DFT results

SbS2 (C2/m) was studied in HSE06+D3, where its average volume per atom equals 24.2 A^3/atom. Within DFT-r2SCAN, Ag2Pd5As (I4/mmm) is found to have an average volume per atom of 15.6 A^3/atom. Within r2SCAN+D3(BJ), elemental selenium (R-3m) is found to have an average volume per atom of 26.1 A^3/atom. When Se (P21/c) is measured, the volume is 28.47 Å³/atom (173 K, diffraction). C4H5N3Se (P-1) was studied in rVV10, where its average volume per atom equals 10.9 A^3/atom.